stannite Cu₂CdSiTe₄ (I4̄2m, No. 121) | HSE06 | ω_max(Γ) in HSE06 without LO-TO splitting 368 cm⁻¹ | Raman scattering efficiency of the strongest peak in the 150–450 cm⁻¹ range (HSE06) 7201.5 10⁻⁹ per cm and steradian | HSE06 Raman efficiency summed over all non-longitudinal modes between 150 and 450 cm⁻¹ 10525.9 10⁻⁹ per cm and steradian | fraction of the full spectrum's integrated Raman intensity due to the strongest line from 150 to 450 cm⁻¹, calculated with HSE06 49 % | wavenumber of the most intense Raman band in the 150–450 cm⁻¹ region at the HSE06 level 151 cm⁻¹
CsSeH (R3m, No. 160) | HSE06+D3 | ω_max(Γ) in HSE06 without LO-TO splitting 2388 cm⁻¹ | Raman scattering efficiency of the strongest peak above 50 cm⁻¹ (HSE06) 205.6 10⁻⁹ per cm and steradian | integrated intensity of the strongest Raman mode normalized to the total spectral area, calculated with HSE06 83 % | sum of HSE06 scattering efficiencies of all Raman peaks above 50 cm⁻¹ excluding longitudinal optical phonons 248.4 10⁻⁹ per cm and steradian | position of the strongest Raman peak (HSE06) 2388 cm⁻¹
FeTiO3 (P-1) | HSE06 | ω_max(Γ) in HSE06 without LO-TO splitting 706 cm⁻¹ | Raman scattering efficiency of the strongest peak above 50 cm⁻¹ (HSE06) 1649.8 10⁻⁹ per cm and steradian | sum of HSE06 scattering efficiencies of all Raman peaks above 50 cm⁻¹ excluding longitudinal optical phonons 3063.6 10⁻⁹ per cm and steradian | integrated intensity of the strongest Raman mode normalized to the total spectral area, calculated with HSE06 54 % | position of the strongest Raman peak (HSE06) 706 cm⁻¹ [lab value: FeTiO3 (ilmenite, R-3): highest zone-centre phonon 681.7 cm⁻¹ (300 K, Raman spectroscopy)]
spinel Cu2GeO4 (I41/amd) | HSE06 | ω_max(Γ) in HSE06 without LO-TO splitting 815 cm⁻¹ | IR intensity of the strongest mode (HSE06) 1686 km/mol per formula unit | volume-normalized sum of all IR mode intensities calculated with HSE06 52.55 km/mol per Å³ | HSE06 intensity of the strongest IR band as a share of the total IR intensity 42 % | wavenumber of the most intense infrared band calculated with HSE06 698 cm⁻¹
KAg₂AsO₄ (I4̄2m, No. 121) | HSE06 | ω_max(Γ) in HSE06 without LO-TO splitting 801 cm⁻¹ | IR intensity of the strongest mode (HSE06) 1092 km/mol per formula unit | volume-normalized sum of all IR mode intensities calculated with HSE06 25.30 km/mol per Å³ | HSE06 intensity of the strongest IR band as a share of the total IR intensity 34 % | wavenumber of the most intense infrared band calculated with HSE06 791 cm⁻¹
Cu2Al2Se3S (C2) | HSE06 | ω_max(Γ) in HSE06 without LO-TO splitting 415 cm⁻¹ | IR intensity of the strongest mode (HSE06) 608 km/mol per formula unit | volume-normalized sum of all IR mode intensities calculated with HSE06 13.02 km/mol per Å³ | HSE06 intensity of the strongest IR band as a share of the total IR intensity 28 % | wavenumber of the most intense infrared band calculated with HSE06 415 cm⁻¹
Sr3V2O8 (Cmce) | HSE06 | ω_max(Γ) in HSE06 without LO-TO splitting 887 cm⁻¹
GdInO3 (P63cm) | HSE06 | ω_max(Γ) in HSE06 without LO-TO splitting 642 cm⁻¹ | Raman scattering efficiency of the strongest peak above 50 cm⁻¹ (HSE06) 89.8 10⁻⁹ per cm and steradian | sum of HSE06 scattering efficiencies of all Raman peaks above 50 cm⁻¹ excluding longitudinal optical phonons 296.9 10⁻⁹ per cm and steradian | integrated intensity of the strongest Raman mode normalized to the total spectral area, calculated with HSE06 30 % | position of the strongest Raman peak (HSE06) 606 cm⁻¹ [lab value: highest zone-centre phonon 607 cm⁻¹ (powder, Raman scattering)]
MgMnF6 (R-3) | HSE06 (remark: relaxed again to a volume 11% larger than its try's) | ω_max(Γ) in HSE06 without LO-TO splitting 671 cm⁻¹ | IR intensity of the strongest mode (HSE06) 1242 km/mol per formula unit | volume-normalized sum of all IR mode intensities calculated with HSE06 30.49 km/mol per Å³ | HSE06 intensity of the strongest IR band as a share of the total IR intensity 41 % | wavenumber of the most intense infrared band calculated with HSE06 614 cm⁻¹
BaAgBiSe3 (Cmcm) | HSE06 | ω_max(Γ) in HSE06 without LO-TO splitting 161 cm⁻¹
Ca₆ZrO₈ (Fm3̄m, No. 225) | HSE06 | ω_max(Γ) in HSE06 without LO-TO splitting 619 cm⁻¹ | IR intensity of the strongest mode (HSE06) 5703 km/mol per formula unit | volume-normalized sum of all IR mode intensities calculated with HSE06 49.35 km/mol per Å³ | HSE06 intensity of the strongest IR band as a share of the total IR intensity 53 % | wavenumber of the most intense infrared band calculated with HSE06 281 cm⁻¹
normal spinel ZnFe₂O₄ | HSE06 | ω_max(Γ) in HSE06 without LO-TO splitting 672 cm⁻¹ | IR intensity of the strongest mode (HSE06) 3501 km/mol per formula unit | volume-normalized sum of all IR mode intensities calculated with HSE06 77.70 km/mol per Å³ | HSE06 intensity of the strongest IR band as a share of the total IR intensity 60 % | wavenumber of the most intense infrared band calculated with HSE06 310 cm⁻¹ [lab value: highest zone-centre phonon 647 cm⁻¹ (spinel, 300 K, Raman spectroscopy)]